Computed values

At the rev-vdW-DF2 level, ScRhAgAu (space group Pmmm) shows a near-Fermi-level density of states (DOS, window half-width ≈ 0.2 eV) of 0.134 states/eV per atom.
According to r²SCAN, ordered Hf0.5Ti0.5SiO4 (space group I-4m2) has a mass density of 5.553 g cm⁻³, an average distance from each atom to its closest neighbor of 1.693 angstrom, a cell length a of 6.437 angstrom, a c of 5.925 angstrom, an average distance from Hf to its 8 nearest neighbors of 2.163 angstrom and an average distance from Ti to its 8 nearest neighbors of 2.122 angstrom.
At the HISS level, ZrPdAg (space group I4mm) shows a mean atomic volume of 17.9 Å3/atom.
At the SevenNet-0 (machine-learned potential) level, Ta2CoP (space group Amm2) (remark: doubtful: it relaxed to a cell whose proportions differ from the given one's by over 8%) shows a formation energy from the elements of -0.65 eV/atom.
Experimentally, NbCo2 (Fd-3m) has a volume of 12.95 Å³/atom (diffraction). According to PET-OMat-S (machine-learned potential), NbCo2 (space group Immm) has a mean atomic volume of 13.1 Å3/atom.
At the GGA-PBEsol level, Mg2Sn3 (space group R-3m) (keeping the Mg2In3 lattice) shows a frequency of the lowest Γ-point optical mode (negative values denote imaginary frequencies) of 26.58 cm-1.
According to r²SCAN, ordered Na0.75Li0.25HSe (space group P1) has a formation energy from the elements of -0.70 eV/atom.
According to RS-DDH, ilmenite-type zinc metagermanate ((11-20) biaxial strain, ε = +1.5%) has a calculated band gap of 4.94 eV.